Al6AsP5 (R3) by GFN1-xTB (tight binding) -> atomic volume 21 Å^3/atom
chalcopyrite zinc germanium diphosphide by SevenNet-l3i5 (machine-learned potential) -> atomic volume 21 Å^3/atom; vs experimental value: volume = 20.05 Å³/atom (diffraction)
ordered Ge0.5Si0.5O2 (Pmmm) by SevenNet-0 (machine-learned potential) -> atomic volume 9 Å^3/atom
NbO8Sc2Ta (Cm) by r2SCAN -> atomic volume 13 Å^3/atom